Simulation summary

W3Zr5 (P4/mmm) | SevenNet-l3i5 (machine-learned potential) (remark: doubtful: it relaxed to a cell whose proportions differ from the given one's by over 8%) | shear modulus (VRH average) 22.49 GPa | Young's modulus (Voigt–Reuss–Hill average) 63.45 GPa | single-crystal elastic constant C11 179.4 GPa | single-crystal elastic constant C12 133.3 GPa | single-crystal elastic constant C13 122.2 GPa | single-crystal elastic constant C33 109.2 GPa
AlAsS2 (P2/c), at a pressure of 1.5 GPa | DFT (PBEsol) | average volume per atom 18.7 Å³/atom
La2FeIr4Si3 (P-4m2) | PET-OMat-S (machine-learned potential) (remark: not the ground state) | shear modulus (VRH average) 62.18 GPa | Young's modulus (Voigt–Reuss–Hill average) 164.0 GPa | single-crystal elastic constant C11 222.2 GPa | single-crystal elastic constant C12 114.8 GPa | single-crystal elastic constant C13 115.4 GPa | single-crystal elastic constant C33 219.7 GPa
Al6Sr (P4/mmm) | DFT (r2SCAN) | average volume per atom 22.1 Å³/atom
AgYSe2 (R-3m), lattice parameters set to ScAgSe2 values | hybrid DFT (HSE06) | calculated band gap 1.90 eV
cubic PbCsCl3, uniaxially strained by +2% along [110] | DFT (PBEsol) | average volume per atom 35.7 Å³/atom [measured: unstrained PbCsCl3 (Pm-3m): volume 35.22 Å³/atom (diffraction)]
NiAu6Ta (P4/mmm) | AM05 (remark: doubtful: it includes the strain energy of another functional's geometry) | formation energy per atom 0.14 eV per atom
Mo4Ti5 (P-3m1) | DFT (r2SCAN) | calculated density 7.151 g cm⁻³ | nearest-neighbor distance averaged over all atoms 2.527 Å | a 4.586 Å | lattice parameter c 7.943 Å | d_avg (Ti site to first-shell neighbours) 2.926 Å
AuSbAs (P2_13), lattice parameters set to AuBiAs values | DFT (PBEsol) | K_0 72 GPa
RhTa (P2_1/m) | r2SCAN+rVV10 | calculated band gap 0.00 eV [measured: RhTa (phase not stated): band gap 0 eV (a metal, no gap)]
AgH (P6_3mc) | hybrid DFT (HSE06) | calculated band gap 1.67 eV
PbRb2Ge2Te4 (C2/m) | SevenNet-0 (machine-learned potential) | average volume per atom 37.1 Å³/atom
ordered In0.875Al0.125P (Amm2) | DFT (r2SCAN) | formation energy per atom -0.42 eV per atom
VTi5C6 (C2/m) | DFT (LDA) | DOS within ~0.4 eV of E_F 0.265 states/eV per atom
Ta3WB3 (R3m), at 6 GPa | DFT (r2SCAN) | DOS within ~0.2 eV of E_F 0.386 states/eV per atom
AuCaF5 (P-1) | SevenNet-0 (machine-learned potential) | shear modulus (VRH average) 9.70 GPa | Young's modulus (Voigt–Reuss–Hill average) 23.67 GPa | Voigt-Reuss-Hill Poisson ratio ν_VRH 0.220 | isotropic aggregate V_P 2.547 km s⁻¹ | aggregate shear-wave velocity V_S 1.526 km s⁻¹ | Debye temperature derived from elastic moduli 188.7 K
Al3TiN4 (Pm-3m), lattice parameters set to Al3InN4 values | WC | DOS within ~0.2 eV of E_F 0.206 states/eV per atom | largest local magnetic moment (spin contribution) 0.048 μB
ordered Ta4CoAl0.5Ga0.5 (P422) | DFT (r2SCAN) | average volume per atom 16.2 Å³/atom
In3AgAu2Y2Ca (Amm2) | r2SCAN+rVV10+SOC | calculated band gap 0.00 eV
Ir10VTa (Imm2) | DFT (PBEsol) | average volume per atom 14.2 Å³/atom
RuCoCaGe2 (I-4m2), uniaxially strained by +2.4% along [001] | DFT (r2SCAN) | average volume per atom 17.3 Å³/atom
In3Ti5 (Cmmm) | HISS | calculated band gap 0.00 eV
PtNiCu3Al5 (Cm) | DFT (PBEsol) | average volume per atom 13.8 Å³/atom
CoPbS2 (P4/nmm) | DFT (r2SCAN) | average volume per atom 20.5 Å³/atom
CdCaPH (P6_3mc) | TASK | directionally averaged hole effective mass (harmonic mean) 0.717 mₑ
CuIn4O7 (C2/m) | DFT (PBEsol) | formation energy per atom -1.30 eV per atom
Ni3Co2Mn2 (Cmmm) | hybrid DFT (HSE06) (remark: not the ground state; doubtful: it includes the strain energy of another functional's geometry) | formation energy per atom -0.06 eV per atom
Cu5Co (P2/m) | DFT (LDA) (remark: doubtful: it includes the strain energy of another functional's geometry) | formation energy per atom 0.08 eV per atom
Nb2BiScBa2O9 (Cmmm) | DFT (PBEsol) | formation energy per atom -2.74 eV per atom
In4P (P-3m1) | PET-MAD-S 1.6 (machine-learned potential) | lowest zone-center optical phonon frequency (negative if imaginary) 27.75 cm^-1
AuIr2LiO6 (R3) | MACE-MPA-0 (machine-learned potential) | single-crystal elastic constant C44 60.89 GPa | Voigt-Reuss-Hill Poisson ratio ν_VRH 0.377 | isotropic aggregate V_P 4.725 km s⁻¹ | aggregate shear-wave velocity V_S 2.099 km s⁻¹ | Debye temperature derived from elastic moduli 316.6 K
Bi2SnCd (Fm-3m), at a pressure of 6 GPa | HSEsol | DOS within ~0.2 eV of E_F 0.498 states/eV per atom | mean Fermi speed 10.00 10⁵ m/s